| Formula | Symmetry | System | Method | Result | experimental value |
|---|---|---|---|---|---|
| NaYCo2O4 | P4/mmm | - | r2SCAN | volume 11.3 Å³/atom | - |
| cubic SrTl3 | Pm-3m | wavelength: 532, thickness: 10 | PBEsol, for the best-conducting or the mean polarisation | energy of the lowest plasmon for the best-conducting or the mean polarisation 9.64 eV | - |
| trigonal Pt2Al3 | P-3m1 | - | r2SCAN | phonon-limited resistivity at 300 K along the best direction 5.07 μΩ cm | - |
| pharmacolite (CaHAsO4·2H2O) | - | - | a switching path (energies and Berry phases in r2SCAN+rVV10) | ideal switching field 299.6 MV/cm | - |
| tetragonal Sc2CuH | I-4m2 | - | r2SCAN | formation energy -0.38 eV/atom | - |
| tetragonal LiTlHgTe2 | I-4m2 | - | r2SCAN+rVV10 | density 7.55 g/cm³; energy above competing phases 23 meV/atom; cohesive energy 2.45 eV/atom | - |
| cubic Hf2TcRh | Fm-3m | - | r2SCAN | volume 17.1 Å³/atom | - |
| hexagonal KHgSb | P63/mmc | - | r2SCAN | density 5.78 g/cm³; energy above competing phases -56 meV/atom; cohesive energy 1.75 eV/atom; states at Fermi level 0.03 per eV per atom | - |
| orthorhombic LiTi2Al3 | Cmmm | - | PBEsol | lowest optical vibration at Γ 190 cm⁻¹; highest vibration at Γ, without the longitudinal shift 451 cm⁻¹; root-mean-square frequency of the vibrations 284 cm⁻¹ | - |
| tetragonal SnO2 | I4/m | - | r2SCAN | volume 15.1 Å³/atom | SnO2 (P42/mnm): volume 11.91 Å³/atom (diffraction) |
| tetragonal La4H11 | I4/mmm | - | r2SCAN+rVV10 | net magnetic moment 0.00 μB/atom | - |
| orthorhombic KCaTaS4 | Pnma | - | HSE06 | theoretical band gap 3.54 eV | - |
| orthorhombic RbInSiS4 | I222 | - | r2SCAN+rVV10 | net magnetic moment 0.00 μB/atom | - |
| rock-salt CaO | - | carriers: holes | a thermal average over PBEsol's bands (fitted to HSE06's, with spin-orbit coupling) | holes' conductivity mass on HSE06's bands 1.590 mₑ | - |
| orthorhombic P2O5 | Fdd2 | - | r2SCAN | volume 12.7 Å³/atom | volume 12.45 Å³/atom (diffraction) |
| trigonal PbThI6 | P-31c | - | r2SCAN+rVV10 | formation energy -1.11 eV/atom | - |